Computed values

- CaPdO2 [I4_1/amd, tetragonal]: r2SCANh ΔH_f -1.93 eV/atom
- Ba8Sr7Ca8GdTaMo7O48 [P1, triclinic]: DFT-r2SCAN ΔH_f -2.98 eV/atom
- RhPtSb [Pnma, orthorhombic]: DFT-r2SCAN ΔH_f -0.31 eV/atom
- LiGaO2 [I-42d]: DFT-HSE06 ΔH_f -2.10 eV/atom
- WRe2N [P3m1, trigonal]: DFT-r2SCAN ΔH_f -0.17 eV/atom
- Na4CuAgAs2 [C2/m]: r2SCAN+rVV10 ΔH_f -0.46 eV/atom
- BaCu2O2 [I4_1/amd, tetragonal]: DFT-HSE06 ΔH_f -1.42 eV/atom
- Fe2AlB2 MAB phase: DFT-r2SCAN ΔH_f -0.31 eV/atom
- MgSi2O5 [C2/c, monoclinic]: DFT-r2SCAN ΔH_f -2.95 eV/atom
- otavite (CdCO3): DFT-r2SCAN ΔH_f -1.50 eV/atom; vs experiment: formation enthalpy -750.6 kJ/mol
- epsilon1-Cu3Ge: revTPSS ΔH_f -0.07 eV/atom
- Rb2Ge2O3 [I213]: DFT-r2SCAN ΔH_f -1.57 eV/atom
- Ni5AlGe [P4/mmm, tetragonal]: DFT-r2SCAN ΔH_f -0.29 eV/atom
- YRh2 [P63/mmc]: DFT-r2SCAN ΔH_f -0.76 eV/atom; vs experiment: YRh2 (Fd-3m): formation enthalpy -196.2 kJ/mol (powder, direct synthesis calorimetry at 1473 K)
- KNa11Rh6F36 [P1, triclinic]: DFT-r2SCAN ΔH_f -2.38 eV/atom
- Na2TiN2 [C2/c, monoclinic]: DFT-r2SCAN ΔH_f -0.91 eV/atom
- Ga15RuN16 [Cm, monoclinic]: DFT-r2SCAN ΔH_f -0.51 eV/atom
- NaZr2S3 [P-3m1, trigonal]: DFT-r2SCAN ΔH_f -1.75 eV/atom
- tetragonal CaTiO3 [I4/mcm]: r2SCANh ΔH_f -3.46 eV/atom; vs experiment: CaTiO3 (Pnma): formation enthalpy -1660 kJ/mol (298 K)
- LiBaPdAlS4 [I-4, tetragonal]: DFT-HSE06 ΔH_f -1.37 eV/atom
- tetragonal spinel CuRh2O4: DFT-r2SCAN ΔH_f -0.85 eV/atom
- Mg2ZnBN3 [P6_3/mmc, hexagonal]: DFT-r2SCAN ΔH_f -0.88 eV/atom
- NaBeN [Cmce, orthorhombic]: r2SCANh ΔH_f -0.75 eV/atom
- Ti2TaMoC4 [I-4m2, tetragonal]: DFT-r2SCAN ΔH_f -0.71 eV/atom
- La2NiHfO6 [P2_1/c, monoclinic]: DFT-r2SCAN ΔH_f -3.26 eV/atom
- Bi2Mo3O12 [P-4, tetragonal]: r2SCAN+rVV10 ΔH_f -1.91 eV/atom
- AlGe2VO8 [Cmmm, orthorhombic]: r2SCAN+rVV10 ΔH_f -2.36 eV/atom
- Nb4P2N3 [P-3m1]: DFT-r2SCAN ΔH_f -0.96 eV/atom
- AgC4N3 [Pc, monoclinic], no spin: r2SCAN+D4 ΔH_f 0.50 eV/atom
- MgC2O4 [P2_1/c, monoclinic]: DFT-r2SCAN ΔH_f -1.78 eV/atom; vs experiment: MgC2O4 (phase not stated): formation enthalpy -1269 kJ/mol (298 K)
- Ni5MnO6 [P3_112, trigonal]: r2SCAN+U ΔH_f -1.35 eV/atom
- AgHF2 [P-6m2, hexagonal]: DFT-r2SCAN ΔH_f -1.41 eV/atom